Formula & Space group & Case & Method & Volume per atom [A^3/atom] & experimental value \\
\hline
β-copper(I) gallium oxide & - & - & GGA-PBEsol & 11.7 & volume 11.90 Å³/atom (293 K, diffraction) \\
ordered Mg0.5Zn0.5O & P-4m2, tetragonal & +0.75% equibiaxial strain in (001) & optB88-vdW & 12.3 & - \\
fcc Ir & Fm-3m & - & SCAN & 13.8 & volume 14.15 Å³/atom (diffraction) \\
ordered Ge0.4375Si0.5625 & Pm, monoclinic & +1.2% equibiaxial strain in (010) & Tersoff (force field) & 21.5 & - \\